First-principles data

LiF2 [C2/m] / r²SCAN+rVV10 / mass density: 2.29 g/cm³ / signed distance to the hull of all other phases (positive above): 58 meV/atom / cohesive energy: 3.24 eV/atom
orthorhombic BaSrTiGeO6 [No. 47] / HSE06 / calculated direct gap Eg^dir: 4.07 eV
monoclinic Cu2TeS3 [No. 9] / r²SCAN+rVV10 / V/N: 19.8 Å3/atom
tetragonal CaSbTe2 [No. 123] / PBEsol / ΔHf: -0.80 eV/atom
orthorhombic Au2BiP2 [No. 63] / r²SCAN, for the best-conducting or the mean polarisation / Epl of the lowest plasmon mode (best-conducting or average polarization): 17.11 eV
tetragonal UOCl4 [No. 87] / an independent-particle absorption spectrum (r²SCAN+D4, shifted to HSE06's gap) / independent-particle electronic dielectric constant: 4.04 / Δn(ω→0) in the IPA: 0.150 / index of refraction n(λ → ∞) at the independent-particle level: 2.01 / reciprocal dispersive power: 10.1 / calculated offset of the absorption edge above Eg: 0.19 eV
rhombohedral Sc2GeTe [No. 166] / r²SCAN+rVV10 / V/N: 23.1 Å3/atom
monoclinic Ti4NbTc [No. 12] / PBEsol / V/N: 16.1 Å3/atom
orthorhombic Ti3IrB4 [No. 47] / r2SCAN / mass density: 7.81 g/cm³ / signed distance to the hull of all other phases (positive above): 6 meV/atom / cohesive energy: 6.81 eV/atom / density of states at the Fermi energy: 0.30 per eV per atom
cubic ThRu3C(110) surface [No. 221] / r2SCAN / surface energy σ: 2.25 J/m²
hexagonal YAuO2 [No. 194] / a calculation of effective masses (r²SCAN on HSE06's structure, without spin-orbit coupling) / minimum eigenvalue of the hole effective-mass tensor: 0.86 mₑ / highest hole effective mass in any crystal direction: 8.65 mₑ / vertical energy spacing from the valence band edge to the next band below: 0.13 eV / minimum energy separation to the next conduction band for states near the CBM: 0.39 eV / minimum splitting between the top two valence bands near the VBM: 0.00 eV / energy of the lowest opposite-spin conduction state above the conduction band minimum: 0.00 eV
rhombohedral ZnGa2GeO6 [No. 146], temperature: 300, carriers: electrons, doping: 19 / AMSET in r²SCAN with spin-orbit coupling / μe (AMSET, 300 K): 282 cm²/Vs / S (AMSET, ne = 10¹⁹ cm⁻³, T = 300 K): -107 uV/K / maximum n-type power factor at room temperature (AMSET): 3.7 μW/(cm K²)
cubic Li2PtGa [No. 216] / r2SCAN / V/N: 13.6 Å3/atom [experiment: volume 13.97 Å³/atom (diffraction)]
orthorhombic Cs3CuPdS4 [No. 36] / r²SCANh / calculated energy gap: 1.18 eV
ThPaW2B4 [Pmn21] / r²SCAN, from the Fermi surface / ⟨ħω_p⟩: 2.38 eV
orthorhombic SrCuO2 / rev-vdW-DF2 / magnetization M: 0.00 Bohr magnetons per atom